First-principles data

We ran revPBE on CuCd4As3 (space group P-6m2) and found that its calculated bandgap is 0.00 eV.
When BaSrZrNbO6 (space group F-43m) (-0.8% biaxial strain in the (110) plane) is calculated with PBEsol, the calculated bandgap is 0.00 eV.
When Mn2NiSi (space group F-43m) (on the lattice of Mn2RuSi) is calculated with PBEsol, the calculated bandgap is 0.00 eV.
When In2AlAs3 (space group P3m1) is calculated with GW (G0W0 from PBE), the calculated bandgap is 0.77 eV.
When Al4PAs3 (space group Amm2) is calculated with HSE06, the calculated bandgap is 2.08 eV.
When D022-TiGa3 (space group I4/mmm) is calculated with AM05, the calculated bandgap is 0.00 eV. Measurements on it find a band gap of 0 eV (tetragonal, a metal, no gap).
We ran PBEsol on KScRu2O6 (space group P4/mmm) and found that its calculated bandgap is 0.00 eV.
When HgZnS2 (space group P2) (uniaxial strain ∥ [001]: -2.4%) is calculated with PBE, the calculated bandgap is 0.61 eV.
We ran PBE on InGa2AlP4 (space group Pm) (+1% biaxial strain parallel to (010)) and found that its calculated bandgap is 0.95 eV.
When ReNCl4 (space group I4) (+0.8% uniaxial strain along [001]) is calculated with HSE06@PBE, the calculated bandgap is 2.07 eV.
When Li2BaSrH6 (space group P4/mmm) is calculated with HSE06@PBE, the calculated bandgap is 2.98 eV.
We ran PBEsol on Ag2FBr (space group Amm2) (at a pressure of 8 GPa) and found that its calculated bandgap is 0.00 eV.
When PbZrO3 (space group P4mm) is calculated with PBE, the calculated bandgap is 2.22 eV.
We ran GW (G0W0 from LDA) on PbBr2 (space group Cmce) (-1% biaxial strain in the (001) plane) and found that its calculated bandgap is 3.78 eV. Experimentally, unstrained PbBr2 (Pnma) has an optical gap of 3.97 eV (8 K, polarized reflectance).
When WMo3Te8 (space group P-6m2) (uniaxial strain ∥ [11-20]: -2%) is calculated with HSE06@PBE, the calculated bandgap is 1.08 eV.
We ran PBE on Y2Sc3N5 (space group R-3m) (uniaxial strain ∥ [0001]: -1%) and found that its calculated bandgap is 0.00 eV.
When HfTaSSe3 (space group P3m1) is calculated with HSE06, the calculated bandgap is 0.00 eV.
When GeSiO4 (space group Cmmm) is calculated with HSE06, the calculated bandgap is 4.68 eV.
We ran PBE0 on Pb7SnS4Se4 (space group Cmmm) (-1% biaxial strain parallel to (100)) and found that its calculated bandgap is 0.00 eV.
When Hf6C5 (space group C2/m) is calculated with LDA, the calculated bandgap is 0.00 eV.
We ran PBE on KTi2CP (space group P4mm) and found that its calculated bandgap is 0.00 eV.
When YInGa2O6 (space group Cm) (uniaxial strain ∥ [100]: +2.4%) is calculated with RPBE, the calculated bandgap is 2.05 eV.
When LaYO3 (space group P3m1) is calculated with revPBE, the calculated bandgap is 4.09 eV.
We ran PBEsol on CoMn (space group R-3m) (remark: doubtful) and found that its calculated bandgap is 0.00 eV.